rev-vdW-DF2 run on V3Se4Te2 (space group P-6m2, No. 187) finished: volume = 22.2 Å³/atom
DFT (r2SCAN) run on La3Ni2N6 (lanthanum nickel nitride) (space group I4/mmm, No. 139), at 3 GPa finished: volume = 13.1 Å³/atom
DFT (r2SCAN) run on Ba2LaTaO6 (barium lanthanum tantalum oxide) (space group C2/m, No. 12), +0.5% uniaxial strain along [100] finished: volume = 16.2 Å³/atom
hybrid DFT (HSE06) run on B19 TiPd (space group Pmma), -3.6% uniaxial strain along [100] finished: volume = 15.2 Å³/atom; vs experiment: unstrained TiPd (Pm-3m): volume 16.08 Å³/atom (diffraction)
hybrid DFT (HSE06) run on Cs2K2Zn4Sb3P (space group Cm, No. 8) finished: volume = 32.5 Å³/atom
hybrid DFT (HSE06) run on Ba3Sr2CaPd3Ag3 (space group C2), -2% biaxial strain in the (100) plane finished: volume = 30.6 Å³/atom
MACE-MPA-0 (machine-learned potential) run on Ni-Nb compound NiNb4 (space group C2/m, No. 12) finished: volume = 16.9 Å³/atom
r²SCAN+D3(BJ) run on CH3N3O2S (space group P-1), +3% uniaxial strain along [001] finished: volume = 11.1 Å³/atom; vs experiment: unstrained CH3N3O2S (P-1): volume 11.45 Å³/atom (120 K, diffraction)
PET-MAD-S 1.6 (machine-learned potential) run on Ca2ZrS2Se2 (space group I4/mmm, No. 139), at 1 GPa finished: volume = 25.5 Å³/atom
DFT-PBEsol run on Co-Ag-In-Bi compound CoAgInBi (space group Pmn21, No. 31) finished: volume = 19.8 Å³/atom
MACE-MPA-0 (machine-learned potential) run on Hf-Ti-Mn-Ir compound Hf2Ti2Mn3Ir (space group Pmmm, No. 47), +0.8% biaxial strain in the (100) plane finished: volume = 15.2 Å³/atom
r²SCAN+rVV10 run on HfZrS2Se2 (space group P1) finished: volume = 24.0 Å³/atom
DFT-PBEsol run on rock-salt HgS finished: volume = 20.4 Å³/atom; vs experiment: HgS (F-43m): volume 25.05 Å³/atom (diffraction)
DFT-PBEsol run on BaSr2Ag3O6 (space group C2/m) finished: volume = 15.1 Å³/atom
HSE06+D3(BJ) run on C6H9GaF3NO (space group P21/c, No. 14) finished: volume = 10.0 Å³/atom
hybrid DFT (HSE06) run on C24H56BiI9N4 (space group P-1, No. 2), -1.5% uniaxial strain along [010] (remark: doubtful: the cell may not be fully relaxed) finished: volume = 13.7 Å³/atom; vs experiment: unstrained C24H56BiI9N4 (P-1): volume 12.49 Å³/atom (290 K, diffraction)